1. Cs2TlCrF6 (space group Fm-3m): HSEsol calculated bandgap 5.4 eV
2. Cd5Hg2STe6 (space group Cm): hybrid DFT (HSE06) calculated bandgap 1.0 eV
3. LiSe2V (space group R3m): DFT (r2SCAN) calculated bandgap 0.5 eV
4. PtSiTa (space group F-43m): r²SCAN+rVV10 calculated bandgap 0.0 eV
5. AgAl15Nb3Ni2 (space group Cm): hybrid DFT (HSE06) calculated bandgap 0.0 eV
6. Cd2PbS3 (space group P3m1): PBEsol0 calculated bandgap 2.6 eV
7. BrCsI6 (space group R-3m): DD-RSH-CAM calculated bandgap 2.1 eV
8. Al2Be8CoIr (space group P-4m2): sX-LDA (remark: doubtful: the run may have ended in a false, metastable or unconverged electronic or spin state) calculated bandgap 0.0 eV
9. AuZnInSe3 (space group Cm): hybrid DFT (HSE06) calculated bandgap 0.2 eV
10. Cu5Zn4Tl (space group P4/mmm): hybrid DFT (HSE06) calculated bandgap 0.0 eV
11. strontium indate (SrIn2O4) (space group Ama2), under biaxial strain of +0.75% in the (001) plane: DFT-PBEsol calculated bandgap 1.3 eV; vs experimental value: unstrained SrIn2O4 (orthorhombic, Pnma): band gap = 3.67 eV (powder, diffuse reflectance)
12. Rb3NbO4 (space group I-42m), +1.5% biaxial strain in the (100) plane: GW (G0W0 from PBEsol) calculated bandgap 5.0 eV
13. SnSe2 (space group P21/c): HSE06+D3 calculated bandgap 2.4 eV; vs experimental value: SnSe2 (CdI2 type (C6), P-3m1): band gap = 1.0 eV (indirect)
14. HgMgSe3TeZn2 (space group Cm), (001) biaxial strain, ε_∥ = +3%, ε_⊥ = 0: hybrid DFT (HSE06) calculated bandgap 1.6 eV
15. Co3Fe3Ni2 (space group Fmmm), same cell size and shape as Fe3Co3Pd2: hybrid DFT (HSE06) calculated bandgap 0.0 eV
16. SeTeZn2 (space group Cm), same cell size and shape as Mn2SeTe: hybrid DFT (HSE06) calculated bandgap 1.2 eV; vs experimental value: unstrained ZnSe0.5Te0.5 (alloy, F-43m): band gap = 2.12 eV
17. CoRu (space group Pmma), same cell size and shape as RuIr: LAK calculated bandgap 0.0 eV
18. S4SeSn8Te3 (space group C2/m), uniaxially strained by -1% along [001]: DFT-PBEsol calculated bandgap 0.0 eV
19. calcium titanate (CaTiO3) (space group P4/mbm): N12-SX calculated bandgap 3.5 eV; vs experimental value: CaTiO3 (Pnma): band gap = 3.6 eV (approximate)
20. AgAu7CuSn2 (space group Cm), uniaxially strained by -2.25% along [100]: hybrid DFT (HSE06) calculated bandgap 0.0 eV
21. Pt3Se4Te2 (space group Cm), external pressure of 4.5 GPa: hybrid DFT (HSE06) calculated bandgap 0.0 eV
22. Mg3S2Se (space group Imm2): TM calculated bandgap 3.2 eV
23. tetramanganese nitride (Mn4N) (space group Pm-3m), under biaxial strain of -1.5% in the (110) plane: DFT-PBEsol (remark: doubtful) calculated bandgap 0.0 eV
24. zirconium molybdate (ZrMo2O8) (space group P-3m1), uniaxially strained by -2% along [11-20]: rev-vdW-DF2 calculated bandgap 3.1 eV
25. AuOSY (space group Cmme), under biaxial strain of +1% in the (001) plane: GW (G0W0 from r²SCAN) calculated bandgap 1.0 eV
26. C10H6Al2F4N4 (space group C2/m), same cell size and shape as C10H6Ga2F4N4: HSE06+D3 calculated bandgap 5.0 eV
27. BiGaIn6 (space group P4/mmm), under biaxial strain of +3% in the (100) plane: DFT (r2SCAN) calculated bandgap 0.0 eV
28. Cs2MgCdP2 (space group P-4m2): hybrid DFT (HSE06) calculated bandgap 1.6 eV
29. As2Cu2KNaRb2 (space group Pm): PBEsol0 calculated bandgap 2.0 eV
30. Ba2CoO6Os (space group I4/mmm), same cell size and shape as Sr2CoOsO6: DFT-PBEsol calculated bandgap 0.0 eV
31. Zr6PdSn (space group P3): HSEsol calculated bandgap 0.0 eV
32. Ge4NbNi4W3 (space group Pm), under biaxial strain of +1.5% in the (001) plane: HSE03+SOC calculated bandgap 0.0 eV